Calculated properties

We ran rev-vdW-DF2 on trigonal Se (P3121) (+1.5% biaxial strain in the (0001) plane) and found that its average volume per atom is 26 Å³/atom. Measurements on unstrained Se (P3121) find a volume of 26.10 Å³/atom (diffraction).

We ran DFT-PBEsol on Mn3Ni (Pm-3m) (remark: doubtful; without LO-TO splitting) and found that its highest phonon wavenumber at q = 0 (without LO–TO splitting) is 267 cm⁻¹.

We ran DFT-PBEsol on Al5As3Bi2 (R3m) (remark: without LO-TO splitting) and found that its highest phonon wavenumber at q = 0 (without LO–TO splitting) is 350 cm⁻¹.

When PdZn5 (P2/m) is calculated with DFT-PBEsol, the average volume per atom is 14 Å³/atom.